Computed values

Compound; Symmetry; System; Functional; Remark; ω_max(Γ) [1/cm]; experiment
InScN₂; No. 59; -; PET-MAD-S 1.6 (machine-learned potential); without LO-TO splitting; 594; -
Na2MoO4; Fd-3m; +2% biaxial strain in the (001) plane, other dimensions held; DFT (r2SCAN); without LO-TO splitting; 899; unstrained Na2MoO4 (cubic spinel, Fd-3m): highest zone-centre phonon = 888 cm⁻¹ (powder, 300 K, Raman spectroscopy)